Calculated properties

compound & space group & system & functional & remark & result & observed \\
\hline
SrAl2PbO6 & R32 & - & DFT-PBEsol & doubtful: it includes the strain energy of another functional's geometry & E$_{f}$ -2.37 eV per atom & - \\
In2SeS & - & sheet & MACE-MPA-0 (machine-learned potential) & without LO-TO splitting & highest optical phonon frequency at Γ 265 1/cm & - \\
ordered Mg$_{0.375}$Cd$_{0.125}$Zn$_{0.5}$O & Pm & - & MACE-MPA-0+D3(BJ) (machine-learned potential) & without LO-TO splitting & highest optical phonon frequency at Γ 589 1/cm & - \\
AuGa$_{3}$In$_{2}$Sb$_{6}$ & P3m1 & - & DFT-PBE & - & V/N 32.5 Å³/atom & - \\
δ3-MoN & - & - & PET-OMAD-S (machine-learned potential) & doubtful: it includes the strain energy of another functional's geometry & E$_{f}$ -0.63 eV per atom & MoN (phase not stated): formation enthalpy = -70 kJ/mol \\
ordered Ba$_{0.5}$Ca$_{0.5}$ZrO$_{3}$ & Fm-3m & - & DFT-PBE & - & theoretical E$_{g}$ 3.23 eV & - \\
ReW$_{3}$O$_{12}$ & Cm & under an applied pressure of 5 GPa & DFT-r2SCAN & - & a-axis length 10.66 Å; cell length b 10.68 Å; density ρ 7.161 g cm⁻³; mean bond length between the Re site and its 6 nearest neighbours 1.879 Å & - \\
MgZnO2 & R-3m & +2% uniaxial strain along [1-100], other dimensions held & DFT-PBEsol & without LO-TO splitting & highest optical phonon frequency at Γ 522 1/cm & - \\
Sn$_{2}$CoFe & P2/m & - & DFT-PBE & doubtful: it includes the strain energy of another functional's geometry & E$_{f}$ -0.01 eV per atom & - \\
Ga$_{2}$InTl$_{3}$C$_{3}$ & P-62m & - & DFT-r2SCAN & - & electronic DOS in a window of about ±0.2 eV centered on the Fermi energy 0.258 states/eV per atom & - \\
SnS$_{2}$ & - & 2D sheet & LAK & - & orientationally averaged effective hole mass (harmonic average) 0.945 m₀ & - \\
cubic FeBaO$_{3}$ & Pm-3m & (001) in-plane biaxial strain of -0.5% & DFT-PBE & - & V/N 12.4 Å³/atom & unstrained FeBaO3 (R3m): volume = 13.08 Å³/atom (293 K, diffraction) \\